Computed values

| Formula | Symmetry | Case | Functional | Remark | Result | lab value |
|---|---|---|---|---|---|---|
| ScVAs₂Br₂ | No. 6 | freestanding sheet, 2-layer-thick film | LDA | doubtful | ionisation energy 5.7 eV | - |
| Si(1 1 0) surface | - | slab thickness 9.6 Å, H-passivated | HSE06@PBE | - | calculated minimum direct band gap 1.681 eV | bulk Si (diamond, Fd-3m): smallest direct gap = 3.4 eV (approximate) |
| HfSeTe | No. 156 | freestanding sheet, thickness 1 layer | LDA | - | cleaving energy 0.2 J m-2 | - |
| InCl | Cmcm | - | r²SCAN | - | lattice parameter a 4.294 Å; lattice constant b 12.37 Å; c 4.445 Å; ρ 4.228 g cm⁻³; mean nearest-neighbour distance 2.816 Å; separation of the closest pair of atoms 2.816 Å | density = 4.18 g/cm³ (red, 298 K) |
| Ta4CN | P21/m | - | LDA | doubtful: it includes the strain energy of another functional's geometry | formation energy from the elements -1.0 eV/atom | - |
| SnCdTe2 | R-3m | (11-20) surface, 4.4 Å film | GGA-PBEsol | - | ionisation energy 4.9 eV | - |
| PtBi₂(1 0 0) surface | No. 139 | 8.5 Å thick film | GGA-PBE | - | WF 4.4 eV | - |
| In3As2Sb | P3m1 | (11-20) surface, 4.4 Å film | PBE+D3 | - | ionisation energy 4.9 eV | - |
| β-Al₂TiO₅ | - | - | GGA-PBEsol | - | harmonic mean of the directional hole effective masses 1.028 m_e; modulus of rigidity (Hill average) 99.16 GPa; Hill-averaged Young's modulus 254.2 GPa; Poisson's ratio ν_H in the Hill approximation 0.282; longitudinal acoustic velocity (polycrystalline average) 9.372 km/s; transverse sound velocity v_t of the polycrystalline aggregate 5.168 km/s | Young's modulus = 17 GPa (ceramic), Poisson's ratio = 0.2 |
| monoclinic GaAlO3 | C2/m | (001) surface, 11.1 Å film | HSE06@PBE | - | calculated band gap 3.7 eV | GaAlO3 (alloy, R-3c): band gap = 6.45 eV (film, XPS energy-loss onset) |
| Hf2Ag | I4/mmm | Sc substituting for Hf, 25% Sc | GGA-PBE | - | electronic density of states near the Fermi level (within about 0.4 eV) 0.639 states/eV per atom | - |
| Zr2CoNi3Si4 | C222 | - | GGA-PBEsol | - | mean atomic volume 13 Å^3/atom | - |